Computed values

* alumina (P6₃/mmc, no. 194): r²SCAN bulk modulus 238 GPa [lab value: Al2O3 (phase not stated): bulk modulus 252.5 GPa]
* SbGaO₃ (Cm, no. 8): r2SCAN+rVV10 (remark: doubtful) mean electron mass 0.48 electron masses
* cadmium indium sulfide (R3̄m, no. 166): vdW-DF-C09 mean electron mass 0.32 electron masses [lab value: CdIn2S4 (Fd-3m): electron mass 0.18 m_e]
* PbWS2Se2 (C2/m): rVV10 energy of formation -0.32 eV per atom
* RbGaAsH (P6₃mc, no. 186): MACE-MPA-0+D3(BJ) (machine-learned potential) shear modulus (Hill average) 20.35 GPa, Young's modulus (Hill average) 50.70 GPa, elastic constant C11 65.65 GPa, elastic constant C12 27.56 GPa, elastic constant C13 17.74 GPa, elastic constant C33 47.94 GPa
* Mg3WPt12 (P4/mmm): r²SCAN energy of formation -0.56 eV per atom
* ZnCd3STe3 (P3m1): r²SCAN hole mass (harmonic mean over directions) 0.234 m_e
* LaCuO₃ (R3̄c, no. 167), +1% biaxial strain in the (0001) plane: GGA-PBEsol volume 11.4 Å³ per atom [lab value: unstrained LaCuO3 (R-3c): volume 11.54 Å³/atom (diffraction)]